SCAN+rVV10 run on Nb3WSn2 (space group Amm2) finished: average volume per atom = 18.3 Å³ per atom
r²SCAN run on L10 IrMn, +0.75% [001] uniaxial strain finished: average volume per atom = 13.7 Å³ per atom [experiment: unstrained IrMn (P4/mmm): volume = 13.53 Å³/atom (diffraction)]
LAK run on GaAl4P3As2 (space group R3m) (remark: doubtful: it includes the strain energy of another functional's geometry) finished: formation enthalpy = -0.66 eV atom⁻¹
HSE run on BaTiAsPS8 (space group P3, No. 143) (remark: doubtful) finished: electron band mass = 2.20 m_e